Calculated properties

We ran r2SCAN on K2PdICl4 (space group P21/c) and found that its mean atomic volume is 30.1 Å³ per atom.
When BaMnSb2 (space group Imm2, orthorhombic) is calculated with r2SCAN, the mean atomic volume is 31.2 Å³ per atom. As measured, BaMnSb2 (I4/mmm) has a volume of 31.22 Å³/atom (diffraction).
We ran r2SCAN on WRe2OsN (space group P63mc, hexagonal) and found that its mean atomic volume is 12.8 Å³ per atom.
When LuBiF6 (space group P-6m2, hexagonal) is calculated with HSE06, the mean atomic volume is 12.1 Å³ per atom.
When Pd3Sn7Sb2 (space group P3m1, trigonal) (spin-restricted) is calculated with r2SCAN, the mean atomic volume is 24.5 Å³ per atom.
We ran r²SCAN+rVV10 on GdZnI5 (space group P-1, triclinic) and found that its mean atomic volume is 40.3 Å³ per atom.
We ran r²SCAN+rVV10 on CsK2ScV2O8 (space group P-3m1, trigonal) and found that its mean atomic volume is 15.8 Å³ per atom.
When CuBeP (space group P4/nmm, tetragonal) is calculated with HSEsol, the mean atomic volume is 12.3 Å³ per atom.
When RbCuFeF7 (space group Pc) is calculated with r²SCAN+U, the mean atomic volume is 13.9 Å³ per atom.
We ran r2SCAN on LuMgGa (space group P-62m, hexagonal) and found that its mean atomic volume is 21.2 Å³ per atom.
When NaIn3As2Te2 (space group Pmc21, orthorhombic) is calculated with r²SCAN+rVV10, the mean atomic volume is 32.3 Å³ per atom.
We ran r2SCAN on Ce2MgOs (space group P4/mmm) and found that its mean atomic volume is 24.3 Å³ per atom.
When RbCrCl3 (space group C2/c) is calculated with r²SCAN+rVV10, the mean atomic volume is 25.7 Å³ per atom.
We ran r2SCAN on Li3PrBi2 (space group P-3m1) and found that its mean atomic volume is 24.0 Å³ per atom. Experimentally, it has a volume of 23.38 Å³/atom (200 K, diffraction).
We ran PBE on digallium pentatelluride (Ga2Te5) (space group I4/m, tetragonal) and found that its mean atomic volume is 33.6 Å³ per atom.
When Ti2NbRu (space group Fm-3m, cubic) is calculated with r2SCAN, the mean atomic volume is 15.6 Å³ per atom.